formula	space group	case	functional	remark	result	experimental value
Mo₄W₅	P3̄m1	on the lattice of Ta4W5	rMS-RPBEl	-	calculated Eg 0.00 eV	-
YTaO4	I41/amd	-	DD-RSH-CAM	-	calculated Eg 7.40 eV	YTaO4 (phase not stated): optical gap 5.1 eV (undoped, absorption and luminescence spectra)
As₂BGa	P4̄m2	at 3 GPa	HSE06	-	calculated Eg 1.15 eV	-
MoN₃Ti₂Zr₆	C2/m	-2% uniaxial strain along [010]	PBEsol	-	V/N 16.2 A^3/atom	-
cadmium metastannate (CdSnO₃)	R3c	-	TM	-	mh* (harmonic average over directions) 2.309 m_e	-
S₃Se₂TeZr₃	P3m1	-2.4% biaxial strain in the (0001) plane	optB86b-vdW	-	V/N 23.5 A^3/atom	-
magnesium telluride (MgTe)	R3m	-1% biaxial strain in the (0001) plane	r2SCAN	-	calculated smallest direct gap 3.149 eV	unstrained MgTe (F-43m): band gap 3.5 eV (quoted in the Experimental column of Table 1)
Ag₃FO₄S	P4̄3m	-	SevenNet-l3i5 (machine-learned potential)	-	isotropic aggregate VP 3.426 km/s; aggregate shear-wave velocity VS 0.932 km/s; Debye characteristic temperature from elastic data 129.4 K	-
BrCaClI₂Rb₂	Immm	-	PBEsol	-	K0 16 GPa	-
AuCa₂Zn₃	R3̄m	-	PET-MAD-S 1.6 (machine-learned potential)	-	elastic modulus C44 30.14 GPa; isotropic Poisson ratio (VRH) 0.290; isotropic aggregate VP 3.833 km/s; aggregate shear-wave velocity VS 2.086 km/s; Debye characteristic temperature from elastic data 255.8 K	-
Cr3PtN	Pm-3m	-	MACE-MPA-0 (machine-learned potential)	not the ground state	V/N 11.2 A^3/atom	-
PPd₅Ti	P4/mmm	-	r2SCAN	-	frequency of the lowest Γ-point optical mode (negative values denote imaginary frequencies) 96.37 cm^-1	-
MgPb₂Se₄Sn	C2/m	-	PBEsol	-	Hill shear modulus 28.44 GPa; polycrystalline Young's modulus (Hill) 72.83 GPa; isotropic Poisson ratio (VRH) 0.281; isotropic aggregate VP 3.653 km/s; aggregate shear-wave velocity VS 2.017 km/s	-
Cu₂HgSe₄Ti	I4̄2m	-	r2SCAN	-	V/N 23.4 A^3/atom	-
BiCuRb₂	Cmcm	-	DD-PBE0	-	calculated smallest direct gap 1.389 eV	-
Ag₂MgS₄Si	I4̄2m	at 4 GPa	r2SCAN	-	ε(0) 7.4	-